formula, symmetry, system, theory, remark, highest-frequency Γ mode without LO–TO splitting [cm-1], measured
tetradymite-type Bi2Te2Se, R-3m, +1.5% uniaxial strain along [1-100], GFN1-xTB (tight binding), without LO-TO splitting, 177, "unstrained Bi2Te2Se (R-3m): highest zone-centre phonon = 154.7 cm⁻¹ (4 K, Raman scattering)"